Calculated properties

Q: What does rSCAN give for the (010) facet of ordered Ga₀.₇₅Al₀.₂₅As₀.₇₅Sb₀.₂₅ (Cm) (4.1 Å film)?
A: The conduction band minimum below the vacuum level is 3.71 eV.

Task: estimate the DFT-PBE result for ordered CoNiAs₀.₅P₁.₅ (Pmm2).
Answer: volume 12.7 Å³ per atom

Task: estimate the DFT-PBE result for Pb replacing Ag (PbAg) in SrAgAs (P6₃/mmc) (1 in 8) (remark: doubtful).
Answer: total spin magnetic moment of the cell 0.083 μB and largest local magnetic moment (spin contribution) 0.025 μB

Task: estimate the DFT-PBEsol result for the (010) surface of BaPbSn2S4 (C2/m) (10.5 Å film).
Answer: mean nearest-neighbour (NN) spacing 2.692 Å, extent of the slab's atomic coordinates along the surface normal 8.834 Å and shortest interatomic distance 2.531 Å

Task: estimate the PBE0 result for the (110) surface of Si2N2O (Cmc21) (4.7 Å film).
Answer: conduction band minimum below the vacuum level 2.50 eV

Task: estimate the DFT-PBE result for the (101) surface of Co2B (I4/mcm) (7.9 Å film).
Answer: N(E) within ~0.2 eV of E_F 1.183 states/eV per atom, spin polarisation in the vicinity of the Fermi level -57.84 % and largest local magnetic moment (spin contribution) 1.318 μB

Q: What does LAK give for δ-titanium mononitride?
A: The N(E) within ~0.4 eV of E_F is 0.390 states/eV per atom.

Task: estimate the DFT-PBEsol result for NiFe (C2/m).
Answer: N(E) within ~0.4 eV of E_F 1.074 states/eV per atom, spin polarisation in the vicinity of the Fermi level -51.41 % and largest local magnetic moment (spin contribution) 2.529 μB
When Fe0.5Ni0.5 (alloy, Fm-3m) is measured, the ordered moment is 2.6 μB (for Fe, neutron diffraction and magnetometry).

Q: What does DFT-PBEsol give for the (010) facet of silicon dioxide (SiO₂) (Pna2₁) (10.6 Å film)?
A: The valence band maximum below the vacuum level is 8.02 eV.
Measurements on SiO2 (amorphous) find an ionisation energy of 9.4 eV.

Task: estimate the DFT-PBEsol result for CoNi₃Si₈ (Pm3̄m).
Answer: N(E) within ~0.4 eV of E_F 0.198 states/eV per atom

Q: What does PET-MAD-S 1.6 (machine-learned potential) give for ordered Ge₀.₇₅Sn₀.₂₅ (Pmn2₁)?
A: The volume is 25.9 Å³ per atom.

Q: What does DFT-PBEsol give for F at a substitutional site (FC) in diamond (carbon) (1 in 32)?
A: The computed widest gap in the density of states around E_F is 1.316 eV and the computed HOMO-LUMO energy gap ΔE_HL is 0.000 eV.
Experiment gives undoped C (diamond, Fd-3m) a band gap of 5.5 eV (bulk).

Q: What does DFT-PBEsol give for the (010) facet of CaCdS₂O₈ (Amm2) (6.9 Å film)?
A: The valence band maximum below the vacuum level is 7.61 eV.

Q: What does rev-vdW-DF2 give for a two-dimensional structure of rhombohedral antimony(III) selenide (3 layers)?
A: The valence band maximum below the vacuum level is 5.29 eV.
When Sb2Se3 (orthorhombic, Pbnm setting, Pnma) is measured, the ionisation energy is 5.13 eV ((100) face, XPS valence band edge and secondary electron cut-off).

Q: What does RPBE give for MgCo₆Si₆ (P6/mmm)?
A: The N(E) within ~0.4 eV of E_F is 0.465 states/eV per atom.

Task: estimate the DFT-PBE result for ordered BaZr₀.₅Ti₀.₅O₃ (Fm3̄m).
Answer: average high-frequency dielectric constant 5.638, orientationally averaged refractive index in the long-wavelength limit 2.374 and optical anisotropy Δn (n_e − n_o) 0.000

Task: estimate the DFT (LDA) result for Si₂GeN₄ (P1).
Answer: crystallographic density D_x 4.024 g/cc, mean nearest-neighbour (NN) spacing 1.735 Å, a-axis lattice constant 5.696 Å, cell parameter along the b axis 7.843 Å, lattice parameter c 7.875 Å and mean Ge–neighbor distance (4 nearest neighbors) 1.822 Å

Q: What does LDA (VWN) give for CoNiH2 (P4/mmm) (remark: doubtful: it includes the strain energy of another functional's geometry)?
A: The energy of mixing ΔE_mix (reference states: NiH and CoH, both in space group Fm3̄m) is 38.19 meV/atom.

Task: estimate the PBE+U result for the (112̄0) facet of CoAlO₃ (R3̄) (7.2 Å film) (remark: doubtful: it includes the strain energy of another functional's geometry).
Answer: surface energy 2.25 J/m²

Q: What does DFT-PBE give for 4H-ZnS (P63mc)?
A: The computed E_g^dir is 2.047 eV.
Experimentally, it has a band gap of 3.85 eV (4H).

Q: What does DFT-HSE06 give for a neutral O vacancy (VO) (site 5 of 8) in ordered BeAl₁.₅Ga₀.₅O₄ (Pm) (42-atom cell)?
A: The computed widest gap in the density of states around E_F is 3.019 eV and the computed HOMO-LUMO energy gap ΔE_HL is 3.019 eV.

Task: estimate the DFT-r2SCAN result for CsKCl2 (Cmcm).
Answer: formation energy per atom -2.19 eV/atom

Task: estimate the rev-vdW-DF2 result for ScGeBiTe4 (R3m).
Answer: harmonic mean of the directional hole effective masses 0.244 m₀

Q: What does rVV10 give for a two-dimensional structure of yttrium monobromide (YBr) (P3̄m1) (3 layers)?
A: The computed band-gap energy is 0.00 eV.

Q: What does PET-OMat-S+D3(BJ) (machine-learned potential) give for Si substituting for B in Al3BSb2As2 (Pmm2) (1 in 4)?
A: The substitution energy is -1.00 eV.

Task: estimate the DFT-PBEsol result for LiLaInGa₅ (P4/mmm).
Answer: N(E) within ~0.4 eV of E_F 0.421 states/eV per atom and energy of mixing ΔE_mix (reference states: LiLaIn₆ and LiLaGa₆, both in space group P4/mmm) 17.3 meV/atom

Q: What does PBE+D3(BJ) give for Ti replacing Sb (TiSb) in SbAlSe₃ (P3m1) (25% Ti)?
A: The a-axis lattice constant is 3.915 Å, the lattice parameter c is 9.530 Å, the mean distance between the dopant and its 6 nearest neighbours is 2.604 Å and the relative change in volume per atom is -2.961 %.

Q: What does DFT-PBE give for the (010) facet of NbW₂ (Fmmm) (9.1 Å film)?
A: The workfunction is 4.62 eV.

Task: estimate the DFT-PBE result for the (001) facet of tantalum digermanide (TaGe₂) (Fddd) (4.4 Å film) (remark: doubtful: it includes the strain energy of another functional's geometry).
Answer: surface energy 1.46 J/m²

Task: estimate the PBE+D3(BJ) result for I replacing Te (ITe) in WSTe (P6̄m2) (1 in 8).
Answer: a-axis lattice constant 3.311 Å, lattice parameter c 12.92 Å and relative change in volume per atom -0.066 %

Q: What does DFT-PBE give for Ta₂NbCN₂ (Amm2)?
A: The K_0 is 290 GPa.

Q: What does MACE-MPA-0 (machine-learned potential) give for Ta₂SeS₄ (C2/m) (remark: doubtful: it includes the strain energy of another functional's geometry)?
A: The formation energy per atom is -0.73 eV/atom.